Simulation summary

Crystal, Space group, System, Functional, Electron affinity [eV], experimental value
ZnSe, -, "(110) face, 6.0 Å film", HSE06@PBE, 3.44, "electron affinity 4.12 eV ((110) face, photoemission ionisation energy minus band gap)"
SiCO4, C2221, "(110) surface, 13.3 Å film", PBE, 5.62, -
Sb₂S₃, C2/m, "2D sheet, 2 layers", PBE+D3(BJ), 4.79, -
LaBiOSe₂, P4/nmm, "(100) face, 8.2 Å film", HSE06@PBE, 4.03, -